DFT results

We ran HSE06@PBE on a (11-20)-oriented surface of thallium indium disulfide-II (7.7-Å-thick slab) and found that its theoretical direct gap E<sub>g</sub>,dir is 1.671 eV. When bulk TlInS2 (monoclinic layered, C2/c) is measured, the smallest direct gap is 2.28 eV (300 K, optical measurements).